Calculated properties

[GGA-PBE] Li₄Nb₃Mn₃Te₂O₁₆ (No. 8), neutral Li vacancy (V_Li) (site 1 of 4), 28-atom supercell (remark: not the ground state): calculated largest gap near EF = 0.246 eV, calculated occupied-unoccupied gap = 0.246 eV
[r²SCAN] willemite-II silicon nitride: calculated largest gap near EF = 4.671 eV, calculated occupied-unoccupied gap = 4.671 eV; vs lab value: Si3N4 (amorphous): band gap 5.0 eV (stoichiometric)
[HSE06@PBE] Al3GaO6 (Cm): calculated largest gap near EF = 5.802 eV, calculated occupied-unoccupied gap = 5.802 eV; vs lab value: Al3GaO6 (alloy, R-3c): band gap 7.88 eV (film, XPS energy-loss onset)
[HSE06@PBE] Ba₂Hf₇O₁₆ (No. 148), neutral O vacancy (V_O) (site 3 of 4), 25-atom supercell: calculated largest gap near EF = 3.146 eV, calculated occupied-unoccupied gap = 1.851 eV
[HSEsol] NaLiTaNbO6 (R3), neutral Nb-on-Na antisite, 40-atom cell: calculated largest gap near EF = 3.891 eV, calculated occupied-unoccupied gap = 0.764 eV, total magnetic moment per cell = 2 μB, maximum spin magnetic moment on a single atom = 0.816 μB
[GGA-PBE] HfTiCo₂Sb₂ (No. 160): calculated largest gap near EF = 1.156 eV, calculated occupied-unoccupied gap = 1.156 eV
[HSE] Al3As2Sb (P3m1): calculated largest gap near EF = 1.109 eV, calculated occupied-unoccupied gap = 1.109 eV
[PBE+D3(BJ)] WSTe (No. 187), I-on-Te substitution (I_Te), substituted fraction x = 1/8: calculated largest gap near EF = 0.456 eV, calculated occupied-unoccupied gap = 0.000 eV
[GGA-PBE] Y₂LuScO₆ (No. 156), F-on-O substitution (F_O) (next to 1 Lu and 3 Y), substituted fraction x = 1/18: calculated largest gap near EF = 3.921 eV, calculated occupied-unoccupied gap = 0.000 eV
[GGA-PBE] SnO2 (I4/m): calculated largest gap near EF = 1.831 eV, calculated occupied-unoccupied gap = 1.831 eV; vs lab value: SnO2 (tetragonal): band gap 3.6 eV (bulk value)
[PBE0@PBE] GeSi₃ (No. 156): calculated largest gap near EF = 1.510 eV, calculated occupied-unoccupied gap = 1.510 eV
[PW91] 4H-SiC (P63mc), B substituting for C (site 1 of 2), 1 in 16: calculated largest gap near EF = 1.560 eV, calculated occupied-unoccupied gap = 0.000 eV; vs lab value: undoped SiC (4H, P63mc): band gap 3.25 eV (indirect)